{"formula": "Rb2LiSeBr", "sg": "P4/nmm", "case": "temperature: 300", "xc": "Boltzmann equation in PET-MAD, on a structure that the potential relaxed and DFT didn't", "ratio of coherences' conductivity κ_C to total lattice thermal conductivity at 300 K (Boltzmann equation, machine-learned force field) [%]": 13, "four-phonon scattering rate normalized to the total rate for heat-carrying phonons at 300 K (BTE with MLP force constants) [%]": 18, "phonon MFP at 50% of cumulative κ_L at 300 K from the Boltzmann transport equation with an MLIP [nm]": 6.0}
{"formula": "YNiGa4Ge2", "sg": "R-3m", "xc": "r²SCAN+rVV10", "atomic volume [Å³/atom]": 18.3}
{"formula": "MgIn", "sg": "P4/mmm", "expt.": "volume = 23.03 Å³/atom (diffraction)", "xc": "r²SCAN", "atomic volume [Å³/atom]": 22.7}
{"formula": "GaGeSe", "sg": "P6_3mc", "xc": "r²SCAN+rVV10", "atomic volume [Å³/atom]": 24.0}